Q: What does DFT-PBEsol give for cubic perovskite CsCaBr₃ (+1% uniaxial strain along [001])?
A: The cell volume per atom is 36.2 A^3/atom.

Q: What does DFT-r2SCAN give for orthorhombic BaSrCaFeO₅ (Imm2, orthorhombic) (at 8 GPa) (remark: doubtful: the cell isn't fully relaxed)?
A: The magnetic moment is 0.44 μB/atom.

Q: What does DFT-PBEsol give for tetragonal FeSn₄ (I4/mmm, tetragonal)?
A: The transverse sound velocity vt of the polycrystalline aggregate is 2.386 km/s and the θD from elastic constants is 279.7 K.

Task: estimate the r²SCAN+D3(BJ) result for monoclinic Lu₂BrClI₄ (Pm, monoclinic).
Answer: frequency of the highest optical mode at Γ in the computed cell 220.5 1/cm and ΔH_mix relative to LuBrI₂ (P21/m) and LuClI₂ (P21/m) 3.474 meV/atom

Task: estimate the DFT-PBEsol result for hexagonal BaAu (P6₃/mmc, hexagonal).
Answer: θD from elastic constants 142.7 K

Q: What does HSE06+D3(BJ) give for trigonal TiPtS₃Se (P3m1, trigonal) (+1.6% biaxial strain in the (0001) plane)?
A: The calculated energy gap is 0.47 eV.

Q: What does r²SCAN0 give for orthorhombic Rb₂SiP₂ (Ibam, orthorhombic)?
A: The calculated energy gap is 2.83 eV.

Task: estimate the AM05 result for cubic Zr₃TiO₈ (P4̄3m, cubic).
Answer: cell volume per atom 10.8 A^3/atom

Task: estimate the DFT (LDA) result for orthorhombic V₃Re (Cmmm, orthorhombic).
Answer: electronic density of states near the Fermi level (within about 0.4 eV) 0.872 states/eV per atom

Task: estimate the r²SCAN+D4 result for zinc-blende GaSb (F-43m) (at 1 GPa).
Answer: calculated minimum direct band gap 0.620 eV
Experimentally, GaSb (sphalerite, F-43m) at ambient pressure has a band gap of 0.72 eV.

Task: estimate the DFT (LDA) result for cubic LiZrIrPb (F4̄3m, cubic).
Answer: calculated energy gap 1.56 eV

Task: estimate the DFT-r2SCAN result for tetragonal Cs₂SeF₄Cl₂ (I4/m, tetragonal).
Answer: static relative permittivity 6.9

Task: estimate the PBEsol+DMFT result for orthorhombic Mn₅Si (Cmmm, orthorhombic) (at 8 GPa).
Answer: calculated energy gap 0.00 eV

Task: estimate the optB88-vdW result for TiPt4Al (Cmmm) (+3% biaxial strain in the (001) plane, other dimensions held).
Answer: electronic density of states near the Fermi level (within about 0.2 eV) 0.444 states/eV per atom

Task: estimate the DFT-PBEsol result for tetragonal BaSrCa₂Zn (P4/mmm, tetragonal).
Answer: bulk resistivity at room temperature 93.5 uOhm cm

Q: What does SevenNet-0+D3(BJ) (machine-learned potential) give for tetragonal RbNaCdS₂ (I4̄m2, tetragonal)?
A: The compression modulus is 25 GPa.

Task: estimate the HSE06+D3 result for trigonal SiBiTe₃ (P3̄1m, trigonal).
Answer: lowest zone-center optical phonon frequency (negative if imaginary) 23.60 1/cm

Q: What does optB88-vdW give for orthorhombic Mg₄SnS₅ (Immm, orthorhombic)?
A: The hole effective mass mh* harmonically averaged over directions is 0.253 mₑ.

Q: What does DFT-PBEsol give for α-quartz GeO2 (P3121) (+4.5% shear strain between [1-100] and [11-20])?
A: The lowest zone-center optical phonon frequency (negative if imaginary) is 112.0 1/cm, the average ε∞ is 3.211 and the orientationally averaged refractive index in the long-wavelength limit is 1.792.
As measured, unstrained GeO2 (P42/mnm) has an electronic permittivity of 4.1 (in the basal plane). As measured, unstrained GeO2 (crystalline, 4-coordinated Ge, P3121) has a refractive index of 1.708 (at 589 nm, mean over crystal directions if anisotropic).

Q: What does DFT-PBEsol give for tetragonal ScLa₂Y (P4/mmm, tetragonal) (remark: doubtful: the cell is unstable against strain in DFT)?
A: The elastic stiffness c11 is 82.75 GPa, the elastic stiffness c12 is 3.93 GPa, the elastic stiffness c13 is 27.91 GPa, the elastic stiffness c33 is 47.15 GPa and the elastic stiffness c44 is 37.45 GPa.

Q: What does DFT-r2SCAN give for orthorhombic TaPt₂ (Cmcm, orthorhombic)?
A: The lowest zone-center optical phonon frequency (negative if imaginary) is 50.59 1/cm.

Task: estimate the DFT-PBEsol result for monoclinic InAl₃Ga₃P₄Sb₃ (Cm, monoclinic) (+1.5% biaxial strain in the (001) plane) (remark: without LO-TO splitting).
Answer: maximum zone-center phonon frequency (no LO-TO splitting) 406 1/cm

Q: What does Vashishta (force field) give for WZ InP (+1.5% uniaxial strain along [1-100]) (remark: without LO-TO splitting)?
A: The maximum zone-center phonon frequency (no LO-TO splitting) is 354 1/cm.
Experiment gives unstrained InP (zinc blende, F-43m) a highest zone-centre phonon of 302 cm⁻¹ (confocal micro-Raman).

Task: estimate the DFT-r2SCAN result for YSc2AlN4 (Cmmm) (+2.4% biaxial strain in the (010) plane).
Answer: a 6.495 angstrom, unit-cell parameter b 8.887 angstrom, c 3.260 angstrom, ρ 4.622 g/cc, average nearest-neighbor distance 2.192 angstrom and shortest bond length from Sc to its first coordination sphere 2.225 angstrom